lanthanum titanium trioxide (LaTiO3) in P3m1 by PBE -> cell volume per atom 14 Å³/atom [experiment: LaTiO3 (Pm-3m): volume = 12.05 Å³/atom (diffraction)]
Cs2TiGe3O9 in P63/m, +0.75% biaxial strain in the (0001) plane by PBE -> cell volume per atom 16 Å³/atom [experiment: unstrained Cs2TiGe3O9 (P63/m): volume = 15.46 Å³/atom (diffraction)]